First-principles data

r2SCAN+D4 predicts that the (0001) surface plane of rhombohedral hafnium monochloride (space group R-3m, no. 166) has a work function φ of 3.31 eV.
r2SCAN predicts that the (102) surface plane of orthorhombic SrSc$_2$Pt$_3$ (space group Pnma, no. 62) has a non-dissociative H$_2$S adsorption energy with the r2SCAN functional of -0.60 eV.
r2SCAN+rVV10, against HSE06's band edges predicts that a $\mathrm{Ga_{Bi}}$ center in tetragonal Bi$_2$OSe$_2$ (space group P4/nmm, no. 129) has an E$_A$ − E$_V$ of 0.85 eV and a distance of the deepest charge transition level from the closer band edge of 0.25 eV.
r2SCAN+rVV10 gives orthorhombic ZrRuH$_3$ (space group Cmcm, no. 63) a surface energy of the most stable facet and termination of 1.04 J/m2.
When Na4OBr2 (I4/mmm) is measured, the volume is 21.77 Å³/atom (diffraction). r2SCAN+rVV10 gives tetragonal Na$_4$OBr$_2$ (space group I4/mmm, no. 139) an average volume per atom of 20.9 Å³ per atom.
r2SCAN gives hexagonal PrNiZn (space group P-62m, no. 189) (remark: 4f moments left out) a total magnetic moment per atom of 0.00 μB per atom.
a search for surface states (r2SCAN) predicts that tetragonal DyAgSe$_2$ (space group I4$_1$md, no. 109) (remark: a learned potential puts a cut that couldn't be used 0.10 J/m² lower; the crystal distorts in a learned potential; 4f levels left out) has a theoretical energy depth to which empty surface states extend into the bandgap of 0.12 eV, a theoretical intrusion of filled surface bands into the bulk gap of 0.00 eV and a theoretical total extent of surface states into the band gap of 0.12 eV.
As measured, SrO (Fm-3m) has an electronic permittivity of 3.45 (rock-salt). r2SCAN with independent particles and HSE06's gap predicts that rock salt strontium oxide (gap: HSE06, wavelength: 589, thickness: 500) has a difference in optical absorption threshold between polarizations of 0.00 eV, an α at λ = 589 nm of 0.00 per μm, a photovoltaic efficiency limit for an absorber thickness of 500 nm of 0.0 %, an ε$_∞$ (IPA) of 3.33 and a reciprocal dispersive power of 36.8.
r2SCAN predicts that the (20-23) surface plane of hexagonal Cu$_2$HfGa (space group P6$_3$/mmc, no. 194) (remark: perhaps lowered by a distortion) has a γ$_{surf}$ of 2.03 J/m2.
r2SCAN predicts that triclinic CrTe$_8$Se$_7$O$_{32}$ (space group P1, no. 1) has an incompressibility of 27 GPa.
r2SCAN predicts that hexagonal NaTaO$_2$ (space group P6$_3$/mmc, no. 194) has a shear modulus of elasticity of 119 GPa and a Young's modulus E of 291 GPa.
r2SCAN predicts that a $\mathrm{Va_{C}}^{0}$ center in trigonal VCrAlC (space group P-3m1, no. 164) has a ΔM$_{tot}$ per vacancy of 4.34 μB.
r2SCAN+U+rVV10 predicts that the (130) surface plane of kagome-staircase manganese orthovanadate has a VBM depth below vacuum of 6.55 eV.
HSE06 predicts that rhombohedral barium hexafluorostannate (space group R-3, no. 148) has a theoretical band gap E$_g$ of 7.84 eV.
r2SCAN predicts that the (112) surface plane of tetragonal LaNiRhGa$_2$ (space group P4/nmm, no. 129) (non-spin-polarized) has a γ$_{surf}$ of 1.30 J/m2.
When MgGeO3 (Pbca) is measured, the optical gap is 5.68 eV (polycrystal, 295 K, diffuse reflectance). HSE06 predicts that post-perovskite magnesium metagermanate has a theoretical E$_g$ (direct) of 4.72 eV.